Calculated properties

A 2D form of ordered Hf0.25Zr0.75Se2 in P-3m1, trigonal (2-layer stack) was studied in PBE+D3(BJ), where its ionization potential equals 5.49 eV.
A sheet of Sb2Te3 in R-3m (2 layers) was studied in r²SCAN, where its ionization potential equals 4.69 eV.
A 2D form of Pb3GeSe4 was studied in r²SCAN (remark: doubtful), where its ionization potential equals 4.44 eV.
Within SCAN, the (110) surface of zinc-blende BeS in F-43m (20.7 Å film) is found to have an ionization potential of 6.75 eV.
The (010) surface plane of In2GaPAs2 in Cm, monoclinic (d_slab = 8.3 Å) was studied in PBEsol, where its ionization potential equals 5.05 eV.
The (110) surface plane of AlN in F-43m, cubic (d_slab = 7.7 Å) was studied in PBE, where its ionization potential equals 5.42 eV. Experiment gives AlN (P63mc) an ionisation energy of 9.5 eV (air-exposed epitaxial film, unchanged after sputter and anneal, synchrotron ARUPS).
Within PBE, the (11-20) surface plane of PbSiGe2 in R3m, rhombohedral (d_slab = 4.2 Å) is found to have an ionization potential of 4.70 eV.
Within PBE+D3, a 2D form of As2S3 in P2_1/c, monoclinic (number of layers: 1) is found to have an ionization potential of 5.53 eV.
A 2D form of SnSSe was studied in PBE, where its ionization potential equals 6.21 eV.
The (10-10) surface plane of 4H-SiC in P6_3mc, hexagonal (10.7 Å layer with hydrogen surface passivation) was studied in revPBE+D3(BJ), where its ionization potential equals 4.91 eV.
The (11-20) surface plane of AgGaSeTe in P3m1, trigonal (d_slab = 9.6 Å) was studied in PBE+D3(BJ), where its ionization potential equals 5.24 eV.
A 2D form of 2H-WSSe (2-layer stack) was studied in PBE+D3(BJ) (remark: doubtful), where its ionization potential equals 5.65 eV.
The (001) surface plane of ordered Ge0.5Si0.5O2 in P2_1, monoclinic (d_slab = 14.0 Å) was studied in RPBE, where its ionization potential equals 7.92 eV.
Within HSE06@PBE, a 2D form of ordered GaSe0.5S0.5 in P3m1, trigonal (2-layer stack) (remark: doubtful) is found to have an ionization potential of 5.88 eV.
Within HSE06@PBE, the (100) surface plane of beta-AlGaO3 in C2/m, monoclinic (d_slab = 17.7 Å) is found to have an ionization potential of 8.20 eV.
The (100) surface plane of Ruddlesden–Popper LiLaTiO4 (d_slab = 7.5 Å) was studied in r²SCAN, where its ionization potential equals 5.35 eV.
The (110) surface plane of ordered Hf0.5Zr0.5O2 in I4_1/a, tetragonal (d_slab = 5.4 Å) was studied in PBE, where its ionization potential equals 5.48 eV.
The (001) surface of rock-salt SnTe in Fm-3m (18.9 Å film) was studied in PBE, where its ionization potential equals 4.13 eV.
Within PBEsol, the (11-20) surface of CdHgZn3S5 in R3m (7.8 Å film) is found to have an ionization potential of 5.96 eV.
Within LDA, the (110) surface plane of rutile TiO2 (d_slab = 6.4 Å) is found to have an ionization potential of 7.82 eV. Experimentally, the (110) surface of TiO2 (P42/mnm) has an ionisation energy of 8.2 eV ((110) face).
Within r2SCAN+D4, the (110) surface plane of zinc-blende BeTe (d_slab = 13.9 Å) is found to have an ionization potential of 5.47 eV.
Within PBEsol, the (0001) surface plane of InGaO3 in R-3, rhombohedral (d_slab = 18.8 Å) is found to have an ionization potential of 6.25 eV.
The (11-20) surface plane of InAl2As3 in P3m1, trigonal (d_slab = 8.2 Å) was studied in PBEsol, where its ionization potential equals 5.25 eV.
The (100) surface plane of ordered Sn0.2Ge0.8 in C2/m, monoclinic (18.2 Å layer with hydrogen surface passivation) was studied in r²SCAN, where its ionization potential equals 4.46 eV.